GGA-PBEsol predicts that ferroelectric LiNbO3 has a volume per atom of 11 A^3/atom. When LiNbO3 (R3c) is measured, the volume is 10.62 Å³/atom (diffraction).
PET-OMat-S (machine-learned potential) predicts that Ca1 Li1 Pb1 (space group P-6m2, No. 187) has a volume per atom of 26 A^3/atom. Experiment gives it a volume of 25.73 Å³/atom (293 K, diffraction).
PET-OMat-S (machine-learned potential) gives C3 Ge1 Si4 (space group P-43m, No. 215) a volume per atom of 13 A^3/atom.
GGA-PBEsol gives ordered Sn0.5Si0.5O2 (space group F-43m, No. 216) (1 GPa) a volume per atom of 22 A^3/atom.
AM05 predicts that ZrSi6C4Ge3 (space group R3m) has a volume per atom of 14 A^3/atom.
PBE+D4 gives In2GaAs3 (space group P3m1) a volume per atom of 27 A^3/atom.
PET-MAD-S 1.6 (machine-learned potential) gives AlMoN2 (space group P-3m1) (at 3 GPa) a volume per atom of 9 A^3/atom.
rigid-ion Morse (force field) predicts that Zn2TiGeO6 (space group R3) has a volume per atom of 10 A^3/atom.